DFT results

crystal	space group	case	theory	result	experiment
InGaAl2N4	C2/m	at 7.5 GPa	PET-MAD-S 1.6+D3(BJ) (machine-learned potential)	volume 9.2 A^3/atom	-
TiS2	P4_2/mnm	-	PET-OMAD-S (machine-learned potential)	volume 18.9 A^3/atom	TiS2 (C2/m): volume 39.12 Å³/atom (diffraction)
MgTi2Sn	P4/mmm	-	optB86b-vdW	minimum optical phonon frequency ω_min at the Γ point (imaginary modes negative) 165.8 1/cm	-
Au6LiAg	Cmmm	-	DFT (r2SCAN)	mass density 15.83 g/cm³; average nearest-neighbor distance 2.845 Å; a-axis lattice constant 5.724 Å; lattice parameter b 8.261 Å; cell length c 5.751 Å; mean Ag–neighbor distance (12 nearest neighbors) 2.894 Å	-